Simulation summary

Compound; Space group; Case; Functional; Remark; Volume [A^3/atom]; experimental value
BaSrMo2O6; P4/mmm, No. 123; (001) in-plane biaxial strain of -2.4%; PBEsol; -; 12; -
TiSO5; Pnma; -2% uniaxial strain along [010]; CHGNet 0.3.0 (machine-learned potential); -; 14; unstrained TiSO5 (Pnma): volume = 12.95 Å³/atom (298 K, diffraction)
ZrW2Mo; P2/m, No. 10; -; EAM (force field); -; 17; -
Pt3Fe; P4/mmm, No. 123; (001) in-plane biaxial strain of +1.2%; PBE; -; 15; unstrained Pt3Fe (Pm-3m): volume = 14.42 Å³/atom (diffraction)
face-centered cubic metallic lithium; -; -; MEAM (force field); -; 21; volume = 21.35 Å³/atom (diffraction)
wurtzite gallium(III) phosphide; -; -; PBE; -; 21; GaP (F-43m): volume = 20.24 Å³/atom (diffraction)
SnCSi6; P-42m, No. 111; uniaxial [001] strain of +2.25%; rSCAN; -; 19; -
CrCl2; Pnn2; -0.8% biaxial strain in the (001) plane; SevenNet-0 (machine-learned potential); -; 24; unstrained CrCl2 (Pnnm): volume = 23.00 Å³/atom (diffraction)
ZrTi7N4; Amm2, No. 38; uniaxial [001] strain of -1%; RPBE; -; 13; -
Na3LiMn8O16; Pm, No. 6; -; PBE+U; -; 10; -
RbBaMnO3; Cmce, No. 64; -; PBE+U; -; 19; -
AuAg2Sn; Fm-3m; -; SCAN; -; 19; -
FeCoO2; P4/mmm, No. 123; (001) in-plane biaxial strain of -1.5%; PET-OMat-S (machine-learned potential); not the ground state; 10; -
Bi6TeSe5; P3m1, No. 156; (0001) in-plane biaxial strain of -0.5%; PBE+D3(BJ); -; 30; -
LuScO2Br2; P4mm, No. 99; (001) in-plane biaxial strain of -2.4%; PBE+D3(BJ); -; 18; -
MnNiSSe; Pmc2_1, No. 26; uniaxial [100] strain of +1%; PBEsol; -; 17; -
Ce2Zn17; R-3m, No. 166; -; PET-OMat-S (machine-learned potential); -; 17; volume = 16.68 Å³/atom (diffraction)
CoPt2NiAl4; Amm2, No. 38; (001) in-plane biaxial strain of +3%; r²SCAN; -; 13; -
RbGd3F10; Fm-3m, No. 225; -; PBE+U; -; 15; RbGd3F10 (P63mc): volume = 14.73 Å³/atom (293 K, diffraction)
TaNbW2Mo2; Amm2, No. 38; -; MACE-MPA-0 (machine-learned potential); -; 17; -
Ti2SiTe6; C2/m, No. 12; (001) in-plane biaxial strain of -1%; PBE+D3(BJ); -; 25; -
MoCrC2; P6_3/mmc, No. 194; (0001) in-plane biaxial strain of -0.5%; PBEsol; -; 9; -
WZ indium(III) phosphide; -; -; PBE; -; 26; InP (F-43m): volume = 25.03 Å³/atom (diffraction)
WCo3PtNi3; P-4m2, No. 115; -; MACE-MPA-0 (machine-learned potential); -; 12; -
Si2C3; I-4m2, No. 119; uniaxial [001] strain of -2.4%; CHGNet 0.3.0 (machine-learned potential); -; 9; -
SnSi7; Amm2; -2% biaxial strain in the (001) plane; PBEsol; -; 21; -
Ru2N; R-3m, No. 166; -; PBE; -; 11; -
MgSc2NbO6; R32, No. 155; -; SevenNet-l3i5 (machine-learned potential); -; 12; -
SnPb2S3; Immm, No. 71; (001) in-plane biaxial strain of +1.5%; PBE; -; 27; -
SrCaS2; P4/mmm, No. 123; -; PET-OMat-S (machine-learned potential); -; 26; -
BaAl2SnO6; Imm2, No. 44; -; PBE; -; 11; -
Ba2HfTiO6; Pmm2, No. 25; -; PET-MAD-S 1.6 (machine-learned potential); -; 14; -